Computed values

According to HSE06 hybrid DFT, Cd4BeSTe4 (space group Cm) has a volume per atom of 30.6 Å^3/atom.

At the MACE-MPA-0 (machine-learned potential) level, TiNbMoCo (space group Imm2) shows a volume per atom of 15.3 Å^3/atom.

At the MACE-MPA-0+D3(BJ) (machine-learned potential) level, La$_4$PbGeI$_4$ (space group C2/m, monoclinic) shows a volume per atom of 37.5 Å^3/atom.

According to DFT-LDA, VS$_2$ (space group P4$_2$/mnm, tetragonal) has a volume per atom of 16.3 Å^3/atom.

According to DFT (PBEsol), Ba4Sr4Ca5 (space group I4/m) has a volume per atom of 49.7 Å^3/atom.

At the PET-OMat-S (machine-learned potential) level, PdPt$_2$Si$_2$ (space group P4/mbm, tetragonal) shows a volume per atom of 14.7 Å^3/atom.

At the r2SCAN+D3(BJ) level, Hf$_2$ZrTiPt$_4$S$_{16}$ (space group C2/m, monoclinic) shows a volume per atom of 20.1 Å^3/atom.

According to r2SCAN meta-GGA, In$_2$Cu$_2$BiSb (space group P$\bar{4}$m2, tetragonal) has a volume per atom of 22.9 Å^3/atom.

According to PBEsol+D3(BJ), K$_2$Rb$_3$AuO$_2$Te (space group Pmm2, orthorhombic) has a volume per atom of 30.0 Å^3/atom.

According to PET-OMat-S (machine-learned potential), Ca$_2$IrPtN$_2$ (space group Pmmm, orthorhombic) has a volume per atom of 17.1 Å^3/atom.

At the HSE06 hybrid DFT level, Li$_2$HfTiRh$_2$Pb$_2$ (space group P$\bar{4}$m2, tetragonal) shows a volume per atom of 16.3 Å^3/atom.

According to PET-OMat-S (machine-learned potential), BaSrBi2O6 (space group Cm) has a volume per atom of 16.7 Å^3/atom.

According to r2SCAN meta-GGA, Ta4NiPt (space group I422) has a volume per atom of 16.5 Å^3/atom.

According to PET-MAD-S 1.6 (machine-learned potential), La8Pt2Se2Te3S (space group C2/m) has a volume per atom of 30.3 Å^3/atom.

At the PET-MAD-S 1.6 (machine-learned potential) level, LiCaSb (space group Pnma) shows a volume per atom of 24.5 Å^3/atom.

At the DFT (PBEsol) level, PtAg$_5$ (space group Pm, monoclinic) shows a volume per atom of 16.3 Å^3/atom.

At the r2SCAN meta-GGA level, CsClF (space group I4/mmm, tetragonal) shows a volume per atom of 28.7 Å^3/atom.

At the DFT (PBEsol) level, InGa$_2$P$_2$Sb (space group Cm, monoclinic) shows a volume per atom of 24.3 Å^3/atom.

According to EAM (force field), Pt has a volume per atom of 15.7 Å^3/atom. In experiments on Pt (Fm-3m), the volume is 15.08 Å³/atom (diffraction).

At the DFT (PBEsol) level, Al$_5$AsTeSe$_3$ (space group Imm2, orthorhombic) shows a volume per atom of 20.2 Å^3/atom.

At the HSE06 hybrid DFT level, YScCSe (space group R3m, rhombohedral) shows a volume per atom of 18.1 Å^3/atom.

According to MS-PBEl, Hf$_3$Zr$_2$TiAg$_6$ (space group Cmm2, orthorhombic) has a volume per atom of 19.0 Å^3/atom.

At the r2SCAN+D3(BJ) level, Ag2GeS2Se (space group Cmc21) shows a volume per atom of 23.1 Å^3/atom.

At the SevenNet-l3i5 (machine-learned potential) level, GaO (space group Immm, orthorhombic) (remark: doubtful: it relaxed to a cell whose proportions differ from the given one's by over 8%) shows a volume per atom of 14.5 Å^3/atom.